Simulation summary

wurtzite gallium nitride, +2.25% [1-100]/[11-20] shear strain by DFT (r2SCAN) (remark: without LO-TO splitting) -> highest zone-center phonon 697 cm-1 [lab value: unstrained GaN (P63mc): highest zone-centre phonon = 692 cm⁻¹ (300 K, inelastic x-ray scattering)]
Cs3As2Cl9 in P-3m1 by DFT (PBEsol) (remark: without LO-TO splitting) -> highest zone-center phonon 319 cm-1
CdHgZn2Te4 in P-4m2 by DFT (PBEsol) (remark: without LO-TO splitting) -> highest zone-center phonon 185 cm-1
HfPdZn2 in P4/mmm by SevenNet-0 (machine-learned potential) (remark: without LO-TO splitting) -> highest zone-center phonon 161 cm-1
Pb5S2Se3 in I4/mmm by rev-vdW-DF2 (remark: without LO-TO splitting) -> highest zone-center phonon 185 cm-1
ZnCd2Al2Te6 in P1 by DFT (r2SCAN) (remark: without LO-TO splitting) -> highest zone-center phonon 309 cm-1
NiZnAl in Pmmm by DFT (PBEsol) (remark: without LO-TO splitting) -> highest zone-center phonon 382 cm-1
CaPd2Sn in R-3m by DFT (PBEsol) (remark: without LO-TO splitting) -> highest zone-center phonon 228 cm-1
Y3AgGa2 in P4/mmm by PET-OMat-S (machine-learned potential) (remark: without LO-TO splitting) -> highest zone-center phonon 161 cm-1
MgIr2Sn2 in P-3m1, +0.75% (11-20) biaxial strain by hybrid DFT (HSE06) (remark: without LO-TO splitting) -> highest zone-center phonon 305 cm-1
Y6Pd2LiHg3 in I4mm by DFT (PBEsol) (remark: without LO-TO splitting) -> highest zone-center phonon 323 cm-1
Ag2HgGeSe4 in I-42m by PET-OMAD-S (machine-learned potential) (remark: without LO-TO splitting) -> highest zone-center phonon 256 cm-1
HfZrO4 (HZO) in Pc, +1% biaxial (001) strain at constant perpendicular cell length by DFT (r2SCAN) (remark: without LO-TO splitting) -> highest zone-center phonon 718 cm-1
cubic ceria, +1.5% biaxial (111) strain at constant perpendicular cell length by hybrid DFT (HSE06) (remark: without LO-TO splitting) -> highest zone-center phonon 431 cm-1 [lab value: unstrained CeO2 (cubic fluorite, Fm-3m): highest zone-centre phonon = 462 cm⁻¹ (powder, Raman spectroscopy)]
Ga3AlP3N in Amm2 by DFT (r2SCAN) (remark: without LO-TO splitting) -> highest zone-center phonon 473 cm-1
Pd5Ag in P4/mmm by DFT-LDA (remark: without LO-TO splitting) -> highest zone-center phonon 232 cm-1